| Formula | Space group | Theory | Remark | Theoretical band gap [eV] | experiment |
|---|---|---|---|---|---|
| Ce$_2$PPt$_8$ | Amm2 | r²SCAN | - | 0.00 | - |
| Sr3CaGe8 | R32 | r²SCAN | - | 0.00 | - |
| YPtSb | F-43m | HSE | - | 0.79 | band gap 0.16 eV (high-temperature resistivity) |
| Se$_4$SrTb$_2$ | Pnma | HSE | 4f levels left out | 2.18 | - |